Calculated properties

Compound	Symmetry	System	Theory	Remark	Result	lab value
orthorhombic VTiNb2O8	No. 65	-	hybrid DFT (HSE06)	-	mean atomic volume 11.0 Å³/atom	-
NiAs-type VS	P63/mmc	at 5 GPa	AM05	-	mean atomic volume 12.4 Å³/atom	VS (P63/mmc) at ambient pressure: volume = 14.21 Å³/atom (diffraction)
tetragonal Cu3Ti2	No. 129	+1.2% biaxial strain in the (001) plane	r2SCAN+D3(BJ)	-	net spin moment 0.07 μB per atom	-
monoclinic ZnAg2SiO4	No. 7	+1.6% biaxial strain in the (001) plane	DFT (r2SCAN)	-	mean atomic volume 13.2 Å³/atom	unstrained ZnAg2SiO4 (Pc): volume = 12.98 Å³/atom (diffraction)
K2CdGeSe3S	P2	-	DFT (PBEsol)	-	total energy with respect to the Cm-ordered phase 0.440 meV per atom	-
orthorhombic K2SI3Br3	No. 42	-	DFT (PBEsol)	-	optical absorption threshold at 10 per micron 1.373 eV; R at 589 nm 36.96 %; refractive index at 589 nm 3.322; k at 589 nm 1.549; refractive index at 193 nm 2.575; k at 193 nm 0.823	-
MgPb4S3Se2	I4/mmm	-	rev-vdW-DF2	-	electron effective mass m* 0.18 mₑ	-
MnFeCo3Ni3	Cccm	-	DFT (r2SCAN)	doubtful: it includes the strain energy of another functional's geometry	total energy with respect to the C2/m-ordered phase 0.279 meV per atom	-
trigonal Ni2PtRu3	No. 156	-	hybrid DFT (HSE06)	doubtful: it includes the strain energy of another functional's geometry	formation enthalpy -0.02 eV/atom	-
RhCuAl3	I4mm	-	DFT (r2SCAN)	-	mean atomic volume 13.7 Å³/atom	-
monoclinic Zn4Pb4Se2Te3S3	No. 6	-	DFT (PBEsol)	doubtful: the cells may differ in a second way, such as a distortion that only some of them made, so their differences needn't come from the stated change	mean atomic volume 26.2 Å³/atom	-
monoclinic InRbI4O12	No. 5	+1% biaxial strain in the (001) plane, other dimensions held	DFT (r2SCAN)	-	calculated minimum vertical band gap 3.621 eV	-
cubic TlCuPtSc	No. 216	-	DFT (r2SCAN)	-	D_calc 12.10 g/cc; average distance from each atom to its closest neighbor 2.829 Å; unit-cell edge length a 6.534 Å; mean distance between the thallium site and the 8 closest atoms 2.829 Å	-
C22F14	P21/c	-3% biaxial strain in the (010) plane	HSE12	-	electron effective mass m* 2.68 mₑ	-
C15 Ir2La	-	-	DFT (PBEsol)	-	Poisson's ratio from the Hill-averaged bulk and shear moduli 0.333; longitudinal wave speed c_L in a polycrystal 4.330 km s⁻¹; speed of sound (shear waves, polycrystal) 2.167 km s⁻¹; θ_D from elastic constants 273.2 K	-
tetragonal RuBaO4	No. 88	-	SevenNet-0 (machine-learned potential)	not the ground state	wavenumber of the lowest-lying optical phonon at the Brillouin zone centre (negative if imaginary) 57.74 cm^-1	-
tetragonal NiPt2Co	No. 123	-	PBEsol+SOC	-	net spin moment 0.75 μB per atom	-
tetragonal TaPb2ScO6	No. 124	-	SevenNet-l3i5 (machine-learned potential)	-	ω_max(Γ) of the simulation cell 779.8 cm^-1; total energy with respect to the I4/m-ordered phase 18.75 meV per atom	-
Ti2TaSn	P42/mmc	+2% biaxial strain in the (001) plane	optB88-vdW	-	N(E) within ~0.2 eV of E_F 1.681 states/eV per atom	-
rhombohedral AlScLa2O6	No. 148	-	GW (G0W0@PBE)	-	calculated minimum vertical band gap 7.278 eV; 50th-percentile optical transition energy 11.51 eV	-
tetragonal Bi3AuPd4Ba2	No. 115	-	DFT (PBEsol)	-	wavenumber of the lowest-lying optical phonon at the Brillouin zone centre (negative if imaginary) -40.30 cm^-1	-
rock-salt lutetium bismuthide	No. 225	-	DFT (PBEsol)	-	D_calc 11.06 g/cc; average distance from each atom to its closest neighbor 3.066 Å; unit-cell edge length a 6.132 Å; mean distance between the lutetium site and the 6 closest atoms 3.066 Å	a = 6.16 Å
tetragonal Pt6CoCr	No. 99	-1% biaxial strain in the (001) plane	HSEsol	-	N(E) within ~0.4 eV of E_F 0.623 states/eV per atom; highest spin magnetic moment among all atomic sites 3.492 Bohr magnetons	-
ZrCoZn5	P4/mmm	-	DFT (PBEsol)	-	calculated band-gap energy 0.00 eV	-
monoclinic Hg2Ag4SiGeSe4Te4	No. 5	-	hybrid DFT (HSE06)	-	calculated band-gap energy 0.95 eV	-
LiPtPd2	P4/mmm	-	hybrid DFT (HSE06)	-	second-order elastic constant C13 141.5 GPa; second-order elastic constant C33 197.1 GPa; second-order elastic constant C44 84.97 GPa; Poisson's ratio from the Hill-averaged bulk and shear moduli 0.348; longitudinal wave speed c_L in a polycrystal 4.173 km s⁻¹; speed of sound (shear waves, polycrystal) 2.015 km s⁻¹	-
trigonal Ga6Hf10N	No. 162	-	PET-OMat-S (machine-learned potential)	-	mean atomic volume 18.4 Å³/atom	-
orthorhombic GaPd5	No. 59	-	PET-OMAD-S (machine-learned potential)	-	formation enthalpy -0.34 eV/atom	-
monoclinic HfAg2Se3	No. 12	-	DFT (PBEsol)	-	formation enthalpy -0.65 eV/atom	-
rhombohedral Ge7Si2C	No. 160	-	PET-OMat-S (machine-learned potential)	-	formation enthalpy 0.29 eV/atom	-
orthorhombic WTa7	No. 65	-2% uniaxial strain along [100]	DFT (r2SCAN)	-	unit-cell edge length a 6.447 Å; cell length b 13.28 Å; lattice parameter c 3.308 Å; D_calc 17.00 g/cc; average distance from each atom to its closest neighbor 2.824 Å; shortest W–neighbor distance in the first coordination shell 2.803 Å	-
Sc3S4	C2/m	-0.75% biaxial strain in the (010) plane	AM05	-	N(E) within ~0.2 eV of E_F 0.298 states/eV per atom	-